With r2SCAN and r2SCAN+rVV10, we obtain for Ba$_2$MgSbAs (Cmc2$_1$) a refractive index for polarisation parallel to the a-axis of 2.952, a refractive index n$_b$ (E ∥ b) of 2.861 and a refractive index for light polarized along the c axis of 2.896.
With r²SCAN, we obtain for Ca$_2$MgCrN$_4$ (Pmn2$_1$) a refractive index for polarisation parallel to the a-axis of 2.409, a refractive index n$_b$ (E ∥ b) of 2.277 and a refractive index for light polarized along the c axis of 2.306.
With r²SCAN, we obtain for CaZn(AsO4)(OH) (P212121) a refractive index for polarisation parallel to the a-axis of 1.796, a refractive index n$_b$ (E ∥ b) of 1.790 and a refractive index for light polarized along the c axis of 1.820. In experiments on it, the refractive index is 1.763 (austinite, at 589 nm, middle principal value) and the refractive index is 1.783 (austinite, at 589 nm, greatest principal value).
With r²SCAN, we obtain for wurtzite carborundum a refractive index n$_⊥$ for polarisation normal to c of 2.544 and a refractive index for light polarized along the c axis of 2.610. Experiment gives SiC (P63mc) a refractive index of 2.648 (at 546.1 nm, in the basal plane, minimum deviation) and a refractive index of 2.6161 (along c, Cauchy fit to minimum-deviation data).
Calculations on WSe2 (P-6m2) with r2SCAN and r2SCAN+rVV10 yield a refractive index n$_⊥$ for polarisation normal to c of 3.738 and a refractive index for light polarized along the c axis of 2.346. In experiments on WSe2 (P63/mmc), the refractive index is 3.99 (at 1550 nm, in the basal plane, spectroscopic ellipsometry) and the refractive index is 4.5 (at 589 nm, only one index listed).
Calculations on RbLaSi(CN$_2$)$_4$ (I$\bar{4}$) with r²SCAN yield a refractive index n$_⊥$ for polarisation normal to c of 1.818 and a refractive index for light polarized along the c axis of 1.617.
With r²SCAN, we obtain for Bi$_2$Se$_2$S (R3m) a refractive index n$_⊥$ for polarisation normal to c of 4.053 and a refractive index for light polarized along the c axis of 3.131.
Calculations on Na$_2$(H$_2$SeO$_3$)(SeO$_4$)·H$_2$O (Cmc2$_1$) with r²SCAN yield a refractive index for polarisation parallel to the a-axis of 1.628, a refractive index n$_b$ (E ∥ b) of 1.595 and a refractive index for light polarized along the c axis of 1.585.
Calculations on Sr$_2$ZnGe$_2$O$_7$ (P$\bar{4}$2$_1$m) with r²SCAN yield a refractive index n$_⊥$ for polarisation normal to c of 1.748 and a refractive index for light polarized along the c axis of 1.747.
Calculations on ordered WSe$_{0.5}$S$_{1.5}$ (Pm) with r²SCAN yield a refractive index for light polarized at θ = 0° from z and φ = 0° from x of 2.388, a refractive index for polarisation parallel to the a-axis of 3.688 and a refractive index n$_b$ (E ∥ b) of 3.691.
Calculations on 4H-plumbous iodide with r²SCAN yield a refractive index n$_⊥$ for polarisation normal to c of 2.466 and a refractive index for light polarized along the c axis of 2.156. When PbI2 (P-3m1) is measured, the refractive index is 2.8 (at 589 nm, in the basal plane) and the refractive index is 2.13 (at 589 nm, along c).
Calculations on SrAl$_2$SiO$_3$N$_2$ (P2$_1$2$_1$2$_1$) with r²SCAN yield a refractive index for polarisation parallel to the a-axis of 1.827, a refractive index n$_b$ (E ∥ b) of 1.809 and a refractive index for light polarized along the c axis of 1.798.
Calculations on AgGaTeSe (Cc) with r²SCAN yield a refractive index for light polarized at θ = 61° from z and φ = 180° from x of 2.970, a refractive index n$_b$ (E ∥ b) of 2.980 and a refractive index for light polarized at θ = 29° from z and φ = 0° from x of 3.000.
With r²SCAN, we obtain for Sr$_2$Ca$_2$BiSbO (I4mm) a refractive index n$_⊥$ for polarisation normal to c of 2.844 and a refractive index for light polarized along the c axis of 2.708.
Calculations on ZrAsO$_4$ (Cm) with r²SCAN yield a refractive index n$_b$ (E ∥ b) of 1.859, a refractive index for light polarized at θ = 3° from z and φ = 0° from x of 1.877 and a refractive index for light polarized at θ = 87° from z and φ = 180° from x of 2.020.
Calculations on CuInSiTe4 (I-4) with r²SCAN yield a refractive index n$_⊥$ for polarisation normal to c of 3.124 and a refractive index for light polarized along the c axis of 3.126.